YZr2Co2NiSb3 [P3m1] was studied in HSE, where its theoretical least direct gap equals 1.55 eV.
Mg3NiO4 [Pm-3m] was studied in r2SCAN+U, where its lowest optical vibration at Γ equals 226 cm⁻¹.
Within r²SCAN, IrZnGa2 [P42nm] is found to have a theoretical band gap of 0.33 eV.
Within a learned potential, harmonic, on a structure that the potential relaxed and DFT didn't, BiGaO3 [Amm2] is found to have a lowest optical phonon at Γ (negative if imaginary) by a learned potential of 61 cm⁻¹, a highest phonon at Γ without the LO shift by a learned potential of 678 cm⁻¹, a lowest phonon among the waves that double the cell (negative if imaginary) by a learned potential of -65 cm⁻¹, a most imaginary phonon (negative, or 0 if there is none) by a learned potential of -65 cm⁻¹ and a top of the phonon spectrum by a learned potential of 745 cm⁻¹.
Be6Al4Si8C11N4 [P3m1] was studied in DD-r2SCANH, where its excess of the least direct gap over the band gap by DD-r2SCANH equals 1.32 eV.
LiMgTi2NbC2O3 [R3m] (spin-orbit: if heavy) was studied in r²SCAN, where its resistivity at 300 K of a square wire 8 nm wide in r2SCAN, with any correction for spin-orbit coupling equals 36.9 μΩ cm.
Within r2SCAN with spin-orbit coupling, B6C [Cmcm] is found to have a band gap by r2SCAN with spin-orbit coupling of 0.00 eV.
Within perturbation theory (r2SCAN), BiTe2 [C2/m] (temperature: 600, bands: hse06, carriers: electrons, doping: 19) is found to have an electronic permittivity, as AMSET was given it of 21.2.
MgZn2P2 [P-3m1] (temperature: 600, bands: hse06, carriers: electrons, doping: 19) was studied in perturbation theory (r2SCAN), where its electronic permittivity, as AMSET was given it equals 10.6.
BaAg [P63/mmc] was studied in r2SCAN+rVV10, where its volume equals 41.0 Å³/atom. As measured, BaAg (Pnma) has a volume of 35.86 Å³/atom (diffraction).
indium monosulfide [C2/m] was studied in r²SCAN, where its shear modulus equals 11 GPa and its Young's modulus equals 28 GPa.
HgTe4 [P3121] (temperature: 300, bands: hse06, carriers: electrons, doping: 19) was studied in r2SCAN's bands fitted to HSE06's (with spin-orbit coupling), where its band gap of the bands used, in HSE06 with spin-orbit coupling equals 1.07 eV.